DFT results

crystal & symmetry & case & theory & remark & maximum zone-center phonon frequency (no LO-TO splitting) [cm-1] & experiment \\
\hline
monoclinic NbTaN$_{2}$ & Pc, monoclinic & - & PET-OMAD-S (machine-learned potential) & without LO-TO splitting & 551 & - \\
monoclinic Bi$_{2}$MgBaSb$_{2}$ & Cm, monoclinic & - & PET-OMAD-S (machine-learned potential) & without LO-TO splitting & 258 & - \\
monoclinic Ga$_{3}$PAsSb & Cm, monoclinic & - & MACE-MPA-0 (machine-learned potential) & without LO-TO splitting & 338 & - \\
chalcopyrite CuGaSe2 & I-42d & at 6 GPa & DFT (PBEsol) & without LO-TO splitting & 273 & CuGaSe2 (I-42d) at ambient pressure: highest zone-centre phonon 257 cm⁻¹ (polarised infrared reflectivity) \\